DFT results

With r2SCAN+U, we obtain for A-site-ordered perovskite Cr4Cu3LaO12 a Young's modulus of 313 GPa.

Calculations on Fe4Cu3NdO12 (Im-3) (gap: HSE06, wavelength: 589, thickness: 30) with r2SCAN+U with independent particles and HSE06's gap yield a difference in optical absorption threshold between polarizations of 0.00 eV, an abs. coeff. (589 nm) of 2.95 per μm, a theoretical maximum solar cell efficiency for a film 30 nm thick of 16.38 % and an IPA optical dielectric constant of 8.06.

Calculations on MgGe2O5 (Cmcm) with HSE06 yield a computed lowest direct bandgap of 4.57 eV, a computed band-gap energy (incl. SOC) of 4.44 eV, a crystallographic density D_x of 4.92 g cm⁻³ and a signed distance to the hull of all other phases (positive above) of 83 meV atom⁻¹.

With r2SCAN, we obtain for Ga2Ta3 (P4/mbm) an average volume per atom of 16 A^3/atom.

Experimentally, Ga2BaGeS6 (trigonal, R3) has a density of 3.902 g/cm³ (X-ray density). With r2SCAN, we obtain for Ga2BaGeS6 (P1) a crystallographic density D_x of 3.80 g cm⁻³, a signed distance to the hull of all other phases (positive above) of -9 meV atom⁻¹ and a cohesive energy of 4.04 eV atom⁻¹.

With Boltzmann equation in r2SCAN, we obtain for LaSnO (P4/nmm) a relative coherence contribution to the lattice thermal conductivity at room temperature (r2SCAN) of 3.42 % and a mean fractional phonon linewidth ⟨Γ/ω⟩ at room temperature from r²SCAN of 4.7 %.

Calculations on GaMo5C2 (Immm) with r2SCAN yield an average volume per atom of 13 A^3/atom.

Calculations on BaSe3 (P-421m) with r2SCAN yield a total magnetic moment per atom of 0.0 μB/atom.

Calculations on Sc6As5S (C2/m) with r2SCAN yield a crystallographic density D_x of 4.67 g cm⁻³, a signed distance to the hull of all other phases (positive above) of -3 meV atom⁻¹, a cohesive energy of 5.16 eV atom⁻¹ and a density of states at the Fermi level of 0.18 per eV per atom.

In experiments on SnO2 (P42/mnm), the density is 6.95 g/cm³ (cassiterite, single crystal) and the cohesive energy is 330 kcal/mol, or 4.77 eV per atom (rutile). Calculations on rutile SnO2 with r2SCAN+rVV10 yield a crystallographic density D_x of 6.95 g cm⁻³, a signed distance to the hull of all other phases (positive above) of -548 meV atom⁻¹ and a cohesive energy of 5.01 eV atom⁻¹.

Experimentally, Y5Si3 (P63/mcm) has a density of 4.46 g/cm³ (Mn5Si3 type). Calculations on Y5Si3 (P63/mcm) with r2SCAN yield a crystallographic density D_x of 4.43 g cm⁻³, a signed distance to the hull of all other phases (positive above) of -54 meV atom⁻¹, a cohesive energy of 5.11 eV atom⁻¹ and a density of states at the Fermi level of 0.51 per eV per atom.

Calculations on corundum-type Ta2Mg4O9 with G0W0 from r2SCAN (with r2SCAN's spin-orbit coupling added) yield a computed G0W0+SOC direct band gap of 6.94 eV and a computed energy of the minimum direct gap above E_g in G₀W₀ with SO coupling of 0.00 eV.

With r2SCAN+U, we obtain for V2NiO6 (P21/c) a bulk elastic modulus of 126 GPa.

Calculations on Ni2GeO4 (Fd-3m) with Boltzmann equation in r2SCAN+U+rVV10 (remark: without scattering by spins) yield a lattice thermal conductivity along the least conductive direction at room temperature (BTE, r2SCAN+U) of 39.80 W/m·K, a r2SCAN+U Boltzmann-transport phonon thermal conductivity anisotropy factor (highest/lowest direction) at room temperature of 1.00 and an orientation-averaged phonon thermal conductivity at room temperature calculated with vdW-corrected r²SCAN+U of 39.8 W/m·K.

With HSE06, we obtain for Cu2Ba2O3 (C2/m) a computed lowest direct bandgap of 3.63 eV.

Calculations on rock salt NiO (gap: own, wavelength: 193, period: 100, width: 30, height: 150) with r2SCAN+rVV10, with independent particles yield an index of refraction of the film at 193 nm of 1.90 and an extinction coefficient k of the film at 193 nm of 0.64.

Calculations on a (001) slab of IrY4Te (Pnma) with r2SCAN yield a specific surface energy of 0.8 J/m².

Calculations on defect chalcopyrite Al2CdTe4 with r2SCAN yield a computed bandgap of 2.2 eV.

With r2SCAN+rVV10, we obtain for a (101) slab of Sn3In2S7 (P21/m) a specific surface energy of 0.4 J/m².

When AgGaS2 (I-42d) is measured, the electronic permittivity is 5.7 (optical reflectivity). With r2SCAN, we obtain for chalcopyrite AgGaS2 (I-42d) an ε_inf of 6.24, a lowest optical phonon frequency at Γ of 35 1/cm, an ω_max(Γ) with LO–TO splitting of 389 1/cm and a mean polar phonon frequency of 226 1/cm.

Calculations on In3AuZr4 (P4/mmm) (spin-orbit: if heavy) with Ziman's formula (on r2SCAN's electron-phonon coupling, with PBEsol's spin-orbit correction) yield a r2SCAN phonon-limited temperature coefficient of resistivity α at room temperature with any correction for spin-orbit coupling of 0.352 % per K.

With r2SCAN, we obtain for a (30-32) slab of SnIrHf (P-62m) a specific surface energy of 1.5 J/m².

With HSE06, we obtain for monoclinic Cu2SiS3 a κ_ph at room temperature along the most thermally conductive direction, from the BTE at the HSE06 level of 3.31 W/m·K.

Calculations on KNi4P2 (R-3m) with r2SCAN yield a bulk elastic modulus of 88 GPa.